First-principles data

formula; space group; system; functional; remark; result; measured
hexagonal OZr; -; -0.8% axial strain in the [1-100] direction; DFT (PBEsol); -; volume 12.5 Å3/atom; unstrained OZr (Fm-3m): volume 12.33 Å³/atom (diffraction)
CuCNSe; R3m; -; vdW-DF-cx; -; volume 20.1 Å3/atom; -
Na2B2ZrO6; R-3m; -; DFT (PBEsol); without LO-TO splitting; ω_max(Γ) 1229 cm⁻¹; -
cubic AgBrF3Na3; #221; -; HSE06 hybrid DFT; -; "calculated min. direct gap 5.032 eV; Voigt–Reuss–Hill shear modulus 17.46 GPa; E_VRH 45.05 GPa; elastic stiffness c11 66.76 GPa; elastic stiffness c12 20.19 GPa; elastic stiffness c44 14.38 GPa"; -
trigonal Al2C2Sr; #164; -; PET-OMAD-S (machine-learned potential); -; "Voigt–Reuss–Hill shear modulus 96.15 GPa; E_VRH 225.4 GPa; elastic stiffness c11 244.2 GPa; elastic stiffness c12 51.20 GPa; elastic stiffness c13 50.89 GPa; elastic stiffness c33 236.4 GPa"; -
orthorhombic AuI2Li4N; #71; -; DD-r2SCANH; -; calculated min. direct gap 2.717 eV; -
monoclinic ordered In0.25Al0.75N; #6; (010) in-plane biaxial strain of -2%; r2SCAN meta-GGA; -; "E_strain 11.58 meV/atom; half-trace of the in-plane stress tensor (compression negative) -7.805 GPa"; -
hexagonal AgBaCu; #187; -; DFT (PBEsol); -; "basal-plane resistivity due to electron-phonon scattering at 300 K 13.06 μΩ·cm; c-axis electron-phonon resistivity at 300 K 20.45 μΩ·cm; λe-ph 0.221; electron mean free path at 300 K 14.57 nm"; -
InGa3Sb3As; Cm; -; r2SCAN meta-GGA; -; "ρ 5.505 g/cm3; mean nearest-neighbor separation 2.590 angstrom; lattice parameter a 14.41 angstrom; lattice constant b 4.328 angstrom; c-axis length 7.505 angstrom; conventional unit-cell parameter β 99.97 degrees"; -
Ni2AuGa; P4/mmm; -2.4% biaxial strain in the (001) plane; HSE12s; -; volume 12.6 Å3/atom; -
cubic CuMgPdSc; #216; -; DFT (PBEsol); -; "min. optical phonon freq. at Γ (imag. as negative) 97.24 cm⁻¹; λe-ph 0.379; electron mean free path at 300 K 7.143 nm"; -
triclinic MnNbO6V; #1; using the CuNbVO6 cell parameters; SevenNet-l3i5 (machine-learned potential); without LO-TO splitting; ω_max(Γ) 893 cm⁻¹; -